DFT results

formula; space group; theory; V/N [Å^3/atom]; experimental value
Zn2STe; R3m, No. 160; MACE-MPA-0 (machine-learned potential); 24.7; -
white tin (tin); -; PET-OMat-S (machine-learned potential); 28.5; volume 27.05 Å³/atom (diffraction)